Computed values

Task: estimate the DFT-PBEsol result for YTiVIr2 (F222) (remark: doubtful: it relaxed to a cell whose proportions differ from the given one's by over 8%).
Answer: volume 18.1 Å³/atom

Task: estimate the MACE-MPA-0 (machine-learned potential) result for Al3CuLa (Fmm2).
Answer: volume 19.8 Å³/atom

Q: What does DFT-PBEsol give for ErNaCl4 (P2/c)?
A: The volume is 26.9 Å³/atom.

Task: estimate the r²SCAN+D3(BJ)-ATM result for GaZr5HfSb2 (Amm2).
Answer: volume 21.6 Å³/atom

Q: What does r²SCAN+rVV10 give for AgCoLa2 (P21/m)?
A: The volume is 24.8 Å³/atom.

Task: estimate the SevenNet-l3i5 (machine-learned potential) result for Ge2Sb3O10 (C2/m).
Answer: volume 12.4 Å³/atom

Task: estimate the SevenNet-l3i5 (machine-learned potential) result for Sn3NiIr7Ge (Cm).
Answer: volume 15.9 Å³/atom

Q: What does DFT (r2SCAN) give for Ga2IrBa (R-3m)?
A: The volume is 23.7 Å³/atom.

Task: estimate the PET-OMat-S (machine-learned potential) result for Ce2O2S (P-3m1).
Answer: volume 18.4 Å³/atom

As measured, GeTe (Fm-3m) has a volume of 27.16 Å³/atom (diffraction).
Task: estimate the r²SCAN+rVV10 result for GeTe (P3m1).
Answer: volume 30.9 Å³/atom

Task: estimate the HSE06+D3 result for ZnSr2O2I2 (I4/mmm).
Answer: volume 24.0 Å³/atom

Q: What does PET-OMat-S+D3(BJ) (machine-learned potential) give for Cd3Zn2S5 (C2)?
A: The volume is 22.7 Å³/atom.

Task: estimate the hybrid DFT (HSE06) result for V2Ca2O7 (C2/m).
Answer: volume 14.8 Å³/atom

Task: estimate the DFT (r2SCAN) result for W2B2C (Imm2).
Answer: volume 9.6 Å³/atom

Q: What does HSE06+D3 give for Sn2PtSe5S (Cm)?
A: The volume is 24.5 Å³/atom.

Task: estimate the HSE06+D3 result for PtSnTi2Se8 (C2/m).
Answer: volume 23.2 Å³/atom